At the DFT (LDA) level, SnZnAc$_{2}$ (Fm$\bar{3}$m) (under biaxial strain of +1% in the (001) plane, other dimensions fixed) shows a density of states within about 0.2 eV of the Fermi level of 0.882 states/eV per atom, a mean Fermi velocity of 3.677 10⁵ m/s, an energy relative to the unstrained cell of 1.985 meV/atom and a mean in-plane stress, positive in tension of 1.087 GPa. At the PET-MAD-S 1.6 (machine-learned potential) level, HfSiO$_{4}$ (Cmmm) ((001)-plane biaxial strain: -1.2%) shows an energy relative to the unstrained cell of 4.643 meV/atom and a mean in-plane stress, positive in tension of -6.279 GPa. At the PBE+D3 level, Al$_{2}$SeS (P$\bar{6}$m2) shows a bulk modulus of 33 GPa. At the DFT-PBE level, Ba$_{2}$Ge (Pnma) (under uniaxial strain of +1% in the [100] direction) shows a lattice constant a of 8.657 Å, a lattice constant b of 5.452 Å, a lattice constant c of 10.18 Å, a density of 4.801 g/cm³, a mean distance to the nearest neighbour of 3.362 Å and a shortest distance from Ba to its first shell of neighbours of 3.344 Å. When Ba2Ge (Pnma) is measured, a = 8.38, b = 5.48, c = 10.04 Å (diffraction, on the paper's own axes). At the DFT-r2SCAN level, ZrHfN$_{2}$ (Pmmn) ((001)-plane biaxial strain: +1%) shows a lattice constant a of 3.192 Å, a lattice constant b of 5.503 Å, a lattice constant c of 5.450 Å, a density of 10.33 g/cm³, a mean distance to the nearest neighbour of 2.260 Å and a shortest distance from Hf to its first shell of neighbours of 2.246 Å. According to DFT-PBEsol, SnGe$_{7}$Pb$_{4}$ (P3m1) has a volume of 29 Å³ per atom. According to DFT-PBE, Cu$_{2}$CoTi (Pmmm) (+1.5% [100] uniaxial strain, lateral dimensions fixed) has a net moment of 0.1 μB per atom. At the SevenNet-0 (machine-learned potential) level, PtRuSr (Imma) shows a shear modulus (Hill average) of 40.96 GPa and a Young's modulus (Hill average) of 111.5 GPa. According to DFT-PBE, NbBiBa$_{2}$O$_{6}$ (P4/mmm) (pressurized to 8 GPa) has a lattice constant a of 4.243 Å, a lattice constant c of 8.456 Å, a density of 7.335 g/cm³, a mean distance to the nearest neighbour of 2.229 Å, a shortest distance from Nb to its first shell of neighbours of 1.909 Å and a longest distance from Nb to its first shell of neighbours of 2.122 Å. According to DFT-r2SCAN, W$_{2}$NbTaC$_{2}$N$_{2}$ (Pmm2) (under biaxial strain of +4.5% in the (001) plane, other dimensions fixed) has a density of states within about 0.2 eV of the Fermi level of 0.066 states/eV per atom, an energy relative to the unstrained cell of 113.8 meV/atom and a mean in-plane stress, positive in tension of 34.53 GPa. At the DFT-r2SCAN level, Cd$_{2}$Mg$_{2}$SeTe$_{3}$ (Cm) (under uniaxial strain of -1.6% in the [001] direction) shows an energy relative to the unstrained cell of 1.061 meV/atom and a uniaxial stress, positive in tension of -0.609 GPa. At the DFT-PBEsol level, CaSr$_{2}$F$_{6}$ (Immm) ((001)-plane biaxial strain: +2.4%) shows an energy relative to the unstrained cell of 6.746 meV/atom and a mean in-plane stress, positive in tension of 2.909 GPa. According to DFT-PBE, InLuLi$_{2}$ (Fm$\bar{3}$m) has a lattice constant a of 6.773 Å, a density of 6.490 g/cm³ and a mean distance to the nearest neighbour of 2.933 Å. At the DFT-PBE level, RbCs$_{2}$I$_{3}$ (I4/mmm) (under uniaxial strain of +1.5% in the [001] direction) shows a volume of 60 Å³ per atom. At the DFT-PBE level, CaPbRu2O6 (P4/mmm) shows a net moment of 0.4 μB per atom. According to BLYP, chalcopyrite ZnGeAs2 (I-42d) (-3% uniaxial strain along [001]) has a volume of 25 Å³ per atom. When unstrained ZnGeAs2 (I-42d) is measured, the volume is 22.40 Å³/atom (diffraction). According to DFT-r2SCAN, Ti3NbO8 (P2/m) has a volume of 11 Å³ per atom. At the HSE06@PBE level, ZrAl$_{2}$MgO$_{6}$ (I$\bar{4}$2m) (pressurized to 5 GPa) shows a calculated smallest direct gap of 4.723 eV. At the DFT (LDA) level, NaKH$_{2}$ (P4/mmm) (remark: without LO-TO splitting) shows a top optical phonon of 856 cm⁻¹. At the DFT-r2SCAN level, CsSbI$_{4}$ (Cmmm) shows a mean electron mass of 0.59 electron masses. According to TPSS, SnAu$_{3}$ (Fm$\bar{3}$m) (remark: doubtful) has a mean Fermi velocity of 11.31 10⁵ m/s. At the DFT-PBEsol level, praseodymium cuprate (I4/mmm) (uniaxial strain ε = -2% along [100]) (remark: doubtful: the reference from which the result counts may be unsound) shows an energy relative to the unstrained cell of 1.447 meV/atom. At the DFT (LDA) level, TiSiC2 (P63mc) (+3% biaxial strain in the (0001) plane) shows a lowest optical phonon at the zone centre (negative if imaginary) of 101.8 cm⁻¹. At the MACE-MPA-0+D3(BJ) (machine-learned potential) level, LaTiNO2 (Pmma) shows a volume of 12 Å³ per atom. At the WC level, Ta3NbC4 (Cmmm) shows a density of states within about 0.2 eV of the Fermi level of 0.333 states/eV per atom. At the DFT-PBE level, Al$_{2}$Ti$_{4}$CO (P$\bar{3}$m1) (remark: doubtful: it includes the strain energy of another functional's geometry) shows an energy of formation of -1.1 eV per atom. According to DFT (LDA), Bi$_{2}$O$_{3}$ (Fd$\bar{3}$m) has a mean electron mass of 0.53 electron masses. According to DFT-PBE, a 2D form of SnGeSe$_{4}$ (remark: doubtful: the gap is so narrow that the bands may be inverted) has a hole mass (harmonic mean over directions) of 0.365 m_e. According to DFT-PBE, Hg$_{3}$Pb$_{5}$S$_{4}$Se$_{4}$ (R3m) has a density of 6.309 g/cm³, a mean distance to the nearest neighbour of 2.770 Å, a lattice constant a of 4.370 Å, a lattice constant c of 99.41 Å and a mean distance from the Pb site to its 4 nearest neighbours of 2.932 Å. According to DFT-PBE, InScN$_{2}$ (R$\bar{3}$m) has an energy of formation of -0.8 eV per atom. At the DFT-PBEsol level, Co$_{3}$Hf$_{3}$Ge$_{2}$Si (P$\bar{6}$) shows a net moment of 0.0 μB per atom. At the MACE-MPA-0 (machine-learned potential) level, In$_{2}$GaAsSb$_{2}$ (P3m1) shows a bulk modulus of 46 GPa.